Simulation summary

crystal; symmetry; method; a-axis lattice constant [Å]; c lattice constant [Å]; mass density [g/cm^3]; mean nearest-neighbour distance [Å]; expt.
BaAg2S2; P-3m1; GGA-PBEsol; 4.312; 7.143; 6.024; 2.714; a = 4.386, c = 7.194 Å (diffraction)